Calculated properties

| Compound | Space group | System | Method | Calculated direct gap E_g,dir [eV] | measured |
|---|---|---|---|---|---|
| B3 beryllium telluride | - | - | LDA+SOC | 3.234 | smallest direct gap 4.1 eV (zinc blende, 300 K, optical reflection) |
| In1 Sb1 Se2 Te1 | Cm, #8 | cell parameters taken from SbGaSe2Te | TASK | 0.763 | - |
| CaGeF6 | Fm-3m | - | DD-r²SCANH | 13.50 | - |
| IGZO | R3m, #160 | under 5 GPa pressure | HSE06 | 3.141 | InGaZnO4 (R-3m) at ambient pressure: band gap 3.27 eV (powder, optical gap) |
| I1 K2 O6 Y1 | Fm-3m, #225 | - | vdW-DF-cx | 1.208 | - |
| Al3 As2 P1 | P63mc, #186 | ε_[1-100] = -3%, uniaxial | LAK | 2.648 | - |
| LiRhSe2 | P-3m1 | - | HSE06 | 1.580 | - |
| Al1 In2 N3 | P-3m1, #164 | under 9 GPa pressure | DD-r²SCANH | 2.865 | - |